Computed values

Task: estimate the LAK result for strontium magnesium zinc phosphide (SrMgZnP2) (P3m1, no. 156).
Answer: V/N 22.2 Å3/atom

Q: What does r2SCAN+rVV10 give for ScNiAs (P-62m)?
A: The D_calc is 6.58 g/cc, the energy above the convex hull of competing phases is 39 meV atom⁻¹, the cohesive energy is 5.13 eV atom⁻¹ and the density of states at the Fermi energy is 0.29 per eV per atom.

Task: estimate the r2SCAN+U result for gadolinium manganese oxide (Gd2Mn2O7) (Imma, no. 74).
Answer: incompressibility 198 GPa

Q: What does HSE give for manganese titanium oxide (MnTi2O6) (P42/mnm, no. 136)?
A: The Young's modulus E from the HSE06 hybrid functional is 331 GPa, the G_HSE06 is 130 GPa, the bulk modulus calculated with the HSE06 hybrid functional is 246 GPa and the specific stiffness (E/ρ) is 72.0 GPa cm³/g.

Q: What does diffusion Monte Carlo on cohesion (with LDA's fixed nodes, against r2SCAN) give for BaZr(BO3)2 (R-3)?
A: The cohesive energy correction ΔE_coh from diffusion quantum Monte Carlo is -0.03 eV atom⁻¹.

Q: What does r²SCAN give for ThCuAsSe (P3m1, no. 156)?
A: The D_calc is 7.65 g/cc, the energy above the convex hull of competing phases is 66 meV atom⁻¹ and the cohesive energy is 4.98 eV atom⁻¹.

Q: What does r²SCAN give for palladium cobalt silicide (Pd2CoSi) (Pnma, no. 62)?
A: The V/N is 13.7 Å3/atom.

Q: What does r²SCAN give for lithium oxide (Li2O) (P-3, no. 147)?
A: The V/N is 7.7 Å3/atom.
As measured, Li2O (Fm-3m) has a volume of 8.18 Å³/atom (diffraction).

Task: estimate the r²SCAN result for calcite (CaCO3).
Answer: V/N 12.3 Å3/atom
Measurements on it find a volume of 12.14 Å³/atom (diffraction).

Task: estimate the r²SCAN result for TiPt6Cu5 (Cmmm).
Answer: ΔH_f -0.43 eV atom⁻¹

Task: estimate the r²SCAN result for Mn2CoAl (P42/mnm).
Answer: largest local moment 3.47 Bohr magnetons, magnetization 0.00 T, magnitude of the spin polarisation of the Fermi-level density of states 0.00 % and E(lowest non-FM order) − E(FM) -160 meV per magnetic atom
Experiment gives Mn2CoAl (inverse Heusler, F-43m) a saturation moment per atom of 0.5 μB.

Q: What does r²SCAN give for iron silicide (Fe2Si3) (P-4c2, no. 116)?
A: The V/N is 11.7 Å3/atom.

Task: estimate the r2SCAN0 result for lithium barium chloride (Li2BaCl4) (I422, no. 97).
Answer: ΔH_f -2.45 eV atom⁻¹

Q: What does HSE06 fit to orders give for iron titanium oxide (Fe2TiO4) (C2/m, no. 12) (transition: Curie)?
A: The mean-field Curie temperature from HSE06 energy mapping is 83 K, the Curie–Weiss temperature Θ_CW from a spin-model fit to HSE06 energies of magnetic orders is 71 K, the magnon band width W_mag (HSE06 fit to spin configurations) is 23 meV and the spin-wave stiffness D from HSE06 energy mapping is 13 meV Å².

Q: What does G0W0@HSE06 with spin-orbit coupling give for rhodium selenide (Rh2Se3) (Pbcn, no. 60)?
A: The signed inversion gap at the G0W0 level (negative when bands are inverted) is 0.70 eV and the energy margin of the topological classification (G0W0) is 0.70 eV.

Task: estimate the r²SCAN result for Y2BO3N (P3m1, no. 156).
Answer: net magnetic moment μ 0.00 μB per atom

Task: estimate the r²SCAN result for a (100) slab of Ti4CrMnInSb (Pmm2, no. 25).
Answer: E_surf 1.36 J m-2

Q: What does r²SCAN give for a (331) slab of FeIr2Be intermetallic (Fm-3m, no. 225)?
A: The E_surf is 2.95 J m-2.

Q: What does r2SCAN+rVV10 give for a (221) slab of HfOSe (P213, no. 198)?
A: The E_surf is 1.04 J m-2.

Q: What does r²SCAN give for tin silicide (Sn4Si) (P-1, no. 2)?
A: The ΔH_f is 0.06 eV atom⁻¹.

Q: What does r²SCAN give for gadolinium bismuth oxide (GdBiO3) (P21/m, no. 11)?
A: The net magnetic moment μ is 0.00 μB per atom.

Task: estimate the r²SCAN result for potassium cobalt nitride (KCo2N2) (I4/mcm, no. 140).
Answer: net magnetic moment μ 0.00 μB per atom

Task: estimate the r²SCAN result for a (101) slab of magnesium aluminum selenide (MgAl2Se4) (Pm, no. 6) (remark: perhaps lowered by a distortion).
Answer: E_surf 0.35 J m-2

Task: estimate the r²SCAN result for Al2SiC2 (P3m1) (no spin).
Answer: V/N 12.0 Å3/atom